Calculated properties

Calculations on BCCo$_{2}$Fe$_{2}$ [#6] (-1.5% uniaxial strain parallel to [100]) with DFT-PBEsol yield a volume of 9 Å³ per atom. Calculations on BaSe$_{2}$Zn [#156] (at p = 0.5 GPa) with PBEsol+D3 yield a volume of 31 Å³ per atom. With PET-OMAD-S (machine-learned potential), we obtain for orthorhombic CuO$_{2}$Sr ((001)-plane biaxial strain: -0.5%) an energy relative to the unstrained cell of 0.395 meV/atom and a mean in-plane stress, positive in tension of -0.929 GPa. With PET-OMAD-S (machine-learned potential), we obtain for β-quartz O$_{2}$Si (-2% uniaxial strain parallel to [11-20]) a volume of 14 Å³ per atom. In the lab, unstrained O2Si (P6222) shows a volume of 13.23 Å³/atom (diffraction). With DFT (LDA), we obtain for BiS$_{2}$Sb [#156] an energy of formation of -0.3 eV per atom. With DFT-PBE, we obtain for Sn3Ge4Se4Te3 [R3m] a computed smallest direct gap of 0.227 eV. Calculations on TiSiGe [C2/m] (-1.2% biaxial strain in the (001) plane) with DFT-PBEsol yield a longest distance from Ti to its first shell of neighbours of 2.870 Å and a strain normal to the (001) plane of 0.706 %. Calculations on HfTi2WO8 [Imm2] with DFT-PBEsol yield a density of states within about 0.4 eV of the Fermi level of 0.485 states/eV per atom, a spin polarisation near the Fermi level of 26.09 % and a largest spin moment on one atom of 0.632 μB. Calculations on Hf3W3Ga2 [R32] (+1% biaxial strain in the (0001) plane) with DFT-PBE yield a lattice constant a of 7.499 Å, a lattice constant c of 8.876 Å, a density of 14.13 g/cm³, a mean distance to the nearest neighbour of 2.688 Å, a shortest distance from Ga to its first shell of neighbours of 2.874 Å and a longest distance from Ga to its first shell of neighbours of 3.027 Å. With DFT-PBE, we obtain for CaO$_{6}$PbRu$_{2}$ [#121] an energy of formation of -1.4 eV per atom. With DFT-r2SCAN, we obtain for Ag$_{5}$CuSn$_{2}$ [#6] a density of states within about 0.4 eV of the Fermi level of 0.256 states/eV per atom. With DFT-PBEsol, we obtain for N$_{5}$TaW$_{4}$ [#166] (at p = 8 GPa) a volume of 10 Å³ per atom. With DFT-PBEsol, we obtain for O$_{9}$Pb$_{3}$Ti$_{2}$Zr [#123] a hole mass (harmonic mean over directions) of 0.421 m_e. Calculations on Hf$_{2}$LiO$_{6}$Sb [#121] with DFT-PBEsol yield a computed band gap of 1.8 eV. With DFT-PBEsol, we obtain for Al$_{2}$PtRh [#123] ((001)-plane biaxial strain: -0.75%) a lowest optical phonon at the zone centre (negative if imaginary) of 106.1 cm⁻¹. Calculations on Ho$_{12}$Mn$_{2}$Pb$_{3}$ [#139] with DFT-PBE yield an energy of formation of -0.2 eV per atom. With DFT (LDA), we obtain for GeSc$_{2}$Te$_{4}$ [#166] a density of states within about 0.2 eV of the Fermi level of 1.002 states/eV per atom. With EAM (force field), we obtain for Ag$_{5}$Pt$_{3}$ [#6] a lowest optical phonon at the zone centre (negative if imaginary) of 58.51 cm⁻¹. Calculations on O$_{3}$PbTi [#99] ((100)-plane biaxial strain: +3.6%, cell clamped out of plane) with DFT (LDA) (remark: without LO-TO splitting) yield a top optical phonon of 667 cm⁻¹. In experiments on unstrained O3PbTi (tetragonal perovskite, P4mm), the highest zone-centre phonon is 626.8 cm⁻¹ (ceramic, 300 K, unpolarised Raman). Calculations on CsI$_{3}$Pb [#140] with DFT-PBEsol yield a density of 5.082 g/cm³, a mean distance to the nearest neighbour of 3.303 Å, a lattice constant a of 8.614 Å, a lattice constant c of 12.70 Å and a shortest distance from Pb to another atom of 3.157 Å. With DFT-PBEsol, we obtain for Al$_{2}$Ge$_{2}$La [#164] a lowest optical phonon at the zone centre (negative if imaginary) of 100.1 cm⁻¹. Calculations on delafossite CuO$_{2}$Sc [#166] (strained +1.5% in shear between [11-20] and [1-100]) with PBE+U yield an energy relative to the unstrained cell of 0.640 meV/atom and a shear stress of 1.042 GPa. With DFT (LDA), we obtain for Ca4Mg7Zn [Amm2] a density of states within about 0.4 eV of the Fermi level of 0.648 states/eV per atom. With WC, we obtain for ordered CdSe$_{0.75}$Te$_{0.25}$ [#8] (strained +2.25% in shear between [010] and [100]) a mean electron mass of 0.05 electron masses. Calculations on ordered Sn$_{0.5}$Si$_{4.5}$C [#8] (-2% uniaxial strain parallel to [010]) with GFN1-xTB (tight binding) yield a volume of 18 Å³ per atom. With DFT-PBEsol, we obtain for B$_{3}$Ga$_{2}$P$_{5}$ [#44] (-2.4% uniaxial strain parallel to [001]) a longest distance from P to its first shell of neighbours of 2.040 Å and a mean transverse strain of 0.639 %. Calculations on SSeSi [#156] with PET-OMat-S+D3(BJ) (machine-learned potential) yield an elastic constant C44 of 7.05 GPa. With DFT-r2SCAN, we obtain for CoCuRu [#44] (lattice fixed to that of RuIrCo) a net moment of 1.2 μB per atom. With DFT-PBEsol, we obtain for AgCl$_{6}$CsGe$_{2}$ [#123] a density of 3.687 g/cm³, a mean distance to the nearest neighbour of 2.739 Å, a lattice constant a of 5.122 Å, a lattice constant c of 10.28 Å and a mean distance from the Ag site to its 12 nearest neighbours of 3.496 Å. Calculations on O$_{4}$SiTi [#65] with DFT-PBEsol (remark: doubtful) yield a static permittivity of 103. As measured, Ti0.5Si0.5O2 (alloy) has a static permittivity of 23 (sol-gel film calcined at 600 C, 0.5 kHz to 13 MHz, approximate). With MS2, we obtain for In2VPO8 [Amm2] (+3.6% biaxial strain in the (001) plane) a mean electron mass of 0.55 electron masses. Calculations on NiFe [R-3m] with PW91 (remark: doubtful: it includes the strain energy of another functional's geometry) yield an energy relative to the P4mm structure of 47.00 meV/atom.